How well do first-principles methods describe ε-Tm2S3?

### Volume
| source | value | notes |
|---|---|---|
| HSE06 | 24.17 Å³/atom | calculated |
| PBE | 24.47 Å³/atom | calculated |
| r2SCAN | 24.14 Å³/atom | calculated |
| experiment | 24.11 Å³/atom | diffraction |